Simulation summary

YLiF4 in #88 by HSE → highest phonon at Γ with LO-TO splitting 575 cm⁻¹
siderite (FeCO3) in R-3c by BEEF-vdW, under hydrostatic pressure → bulk modulus 92 GPa [experiment: bulk modulus 117 GPa (calcite structure, powder, 300 K, high-pressure XRD)]
zinc blende InAs in #216, using the r2SCAN-rVV10 relaxed structure by QSGW → calculated band gap 0.54 eV [experiment: band gap 0.36 eV (cubic, 300 K)]
c-Si by r²SCAN0 → highest phonon at Γ with LO-TO splitting 537 cm⁻¹ [experiment: zone-centre LO phonon 63.8 meV]